Calculations on rhombohedral Tl₃SbSe₃ (R3m) with DFT-LDA yield an average volume per atom of 28.2 Å^3/atom.

With PET-OMat-S (machine-learned potential), we obtain for Zn6HgS6Se (R3m) an average volume per atom of 21.5 Å^3/atom.

With DFT-LDA, we obtain for ZnCdHgAsI3 (Pm) an average volume per atom of 33.1 Å^3/atom.

With rigid-ion Morse (force field), we obtain for rhombohedral ScZnAlO₄ (R3m) an average volume per atom of 10.7 Å^3/atom.

Calculations on cubic MgHfIrZn (F-43m) with r2SCAN meta-GGA yield an average volume per atom of 16.5 Å^3/atom.

Calculations on cubic DyPdBi (F-43m) with GGA-PBEsol (remark: not the ground state) yield an average volume per atom of 24.5 Å^3/atom.

With HSE12, we obtain for NbOsP (F-43m) an average volume per atom of 16.5 Å^3/atom.

Calculations on La6Sb2BiAs3 (C2) with r2SCAN meta-GGA yield an average volume per atom of 32.8 Å^3/atom.

Calculations on gamma-indium monoselenide with r2SCAN+D3(BJ) yield an average volume per atom of 29.6 Å^3/atom.

Calculations on orthorhombic VMoP₂ (Pmc2₁) (2/2 SL) with GGA-PBEsol yield an average volume per atom of 13.5 Å^3/atom.

Calculations on cubic Ba₂CuIn (Fm-3m) with SCAN+rVV10 yield an average volume per atom of 34.2 Å^3/atom.

With GGA-PBEsol, we obtain for trigonal K₃F₂Cl (P-3m1) an average volume per atom of 22.1 Å^3/atom.

With PET-OMAD-S (machine-learned potential), we obtain for hexagonal RbKNaAs (P6₃mc) an average volume per atom of 33.6 Å^3/atom.

With HSEsol, we obtain for monoclinic ordered Sn₀.₆₂₅Si₀.₃₇₅ (Cm) an average volume per atom of 28.2 Å^3/atom.

Calculations on rhombohedral C₇Si (R3m) with r2SCANh+SOC yield an average volume per atom of 6.8 Å^3/atom.

Calculations on monoclinic HfNbMo₂N₄ (P2/m) with r2SCAN meta-GGA yield an average volume per atom of 10.6 Å^3/atom.

Calculations on tetragonal PtCo₂Al (I-4m2) with EAM (force field) yield an average volume per atom of 13.1 Å^3/atom.

Calculations on orthorhombic scandium monogermanide (ScGe) (Cmcm) with MACE-MPA-0 (machine-learned potential) yield an average volume per atom of 19.2 Å^3/atom.

With r2SCAN meta-GGA, we obtain for monoclinic GeCu₂O₄ (C2/c) an average volume per atom of 10.8 Å^3/atom.

As measured, unstrained MnTe (P63/mmc) has a volume of 25.08 Å³/atom (diffraction). Calculations on orthorhombic manganese telluride (MnTe) (Cmc2₁) (+2.4% axial strain in the [100] direction) with HSE06 hybrid DFT yield an average volume per atom of 32.6 Å^3/atom.

Calculations on Hf2AlN (C2/m) with PET-OMat-S (machine-learned potential) yield an average volume per atom of 15.9 Å^3/atom.

With optPBE-vdW, we obtain for B2 rhodium aluminide (-2% equibiaxial strain in (111)) an average volume per atom of 13.3 Å^3/atom.

With MACE-MPA-0 (machine-learned potential), we obtain for monoclinic Ba₂CaNbSe₆ (C2/m) (remark: doubtful: it relaxed to a cell whose proportions differ from the given one's by over 8%) an average volume per atom of 30.4 Å^3/atom.

When In2Si2O7 (C2/m) is measured, the volume is 11.89 Å³/atom (300 K, diffraction). With r2SCAN meta-GGA, we obtain for thortveitite-type indium disilicate an average volume per atom of 12.0 Å^3/atom.